| Crystal | Symmetry | Case | experiment | Theory | Result |
|---|---|---|---|---|---|
| rhombohedral Bi1 Cl12 Cs4 Ta1 | No. 166 | under biaxial strain of -0.5% in the (0001) plane | - | GGA-PBE | cell volume per atom 37.2 Å3/atom |
| tetragonal Co3 Fe2 Pd3 | No. 99 | - | - | GGA-PBEsol | average DOS within approximately ±0.2 eV of the Fermi level 0.795 states/eV per atom; spin polarization near E_F -53.35 %; maximum local spin moment 2.960 μ_B |
| rock-salt NaBr | Fm-3m | +2.4% biaxial strain in the (001) plane | - | PET-OMat-S+D3(BJ) (machine-learned potential) | strain-induced change in total energy 4.407 meV per atom; avg. in-plane stress (+ = tension) 1.083 GPa |
| rhombohedral Ag1 H3 Li1 | No. 161 | - | - | GGA-PBE | average DOS within approximately ±0.2 eV of the Fermi level 0.112 states/eV per atom |
| hexagonal Fe1 Sc6 Te2 | No. 189 | - | - | SevenNet-l3i5 (machine-learned potential) | cell volume per atom 21.8 Å3/atom |
| tetragonal germanium disulphide | No. 122 | under biaxial strain of -1% in the (110) plane | unstrained GeS2 (II, I-42d): a = 5.48, c = 9.14 Å; unstrained GeS2 (orthorhombic, Fdd2): density 2.94 g/cm³ (single crystal) | GGA-PBEsol | length of lattice vector a 5.572 Å; unit cell dimension c 8.947 Å; crystal density 3.271 g cm⁻³; mean nearest-neighbor separation 2.234 Å; smallest first-neighbour distance of sulfur 2.234 Å; first-shell S bond distance (max.) 2.235 Å |
| tetragonal Bi2 I1 O4 Pr1 | No. 123 | -0.5% strain applied along the [100] axis | unstrained Bi2 I1 O4 Pr1 (P4/mmm): volume 18.94 Å³/atom (diffraction) | GGA-PBEsol | cell volume per atom 18.5 Å3/atom |
| tetragonal Nb1 O6 Pb1 Sr2 | No. 123 | - | - | r²SCAN | ΔE_f -2.49 eV atom⁻¹ |
| orthorhombic Ag6 Ga1 Sn1 | No. 25 | under biaxial strain of +1.5% in the (001) plane | - | PET-MAD-S 1.6 (machine-learned potential) | strain-induced change in total energy 2.171 meV per atom; avg. in-plane stress (+ = tension) 1.253 GPa |
| orthorhombic Al2 Ga1 In1 Sb4 | No. 25 | under an applied pressure of 1 GPa | - | GGA-PBE | cell volume per atom 31.2 Å3/atom |
| monoclinic C2 N3 Ti5 | No. 12 | - | - | PBE+SOC | average DOS within approximately ±0.2 eV of the Fermi level 0.348 states/eV per atom |
| monoclinic La1 O6 Y3 | No. 8 | +1.6% strain applied along the [001] axis | - | MACE-MPA-0 (machine-learned potential) | cell volume per atom 14.7 Å3/atom |